First-principles data

YSc₂B₂N₅ (R3m), at 1.5 GPa; PBEsol; volume 10.5 Å³/atom
WC (I4₁/amd); MACE-MPA-0 (machine-learned potential); volume 11.3 Å³/atom [measured: WC (P-6m2): volume = 10.32 Å³/atom (diffraction)]
D03 Mn₃Si, +1% uniaxial strain along [111]; LDA; volume 10.5 Å³/atom [measured: unstrained Mn3Si (Fm-3m): volume = 11.67 Å³/atom (diffraction)]
AgSnSb (P3m1); LAK; volume 28.9 Å³/atom
SnZn₂As₃ (Cc); PBEsol; volume 23.8 Å³/atom
MoHfTi₂C₄ (C2/m); PBEsol; volume 10.5 Å³/atom
BiLi₇O₆ (R3); r²SCAN; volume 9.7 Å³/atom
GaIn₃Ir₄Ba₂ (P4̄m2); TM; volume 22.4 Å³/atom
Fe₂RuCr (P4/mmm), +0.8% uniaxial strain along [110]; SevenNet-l3i5 (machine-learned potential); volume 11.8 Å³/atom
CsK3Cl8F4 (I4/mmm); HSE06; volume 26.8 Å³/atom
KCuH3 (P63/mmc); rVV10; volume 12.8 Å³/atom
GeSe₂ (P3₁21); PET-MAD-S 1.6 (machine-learned potential); volume 27.3 Å³/atom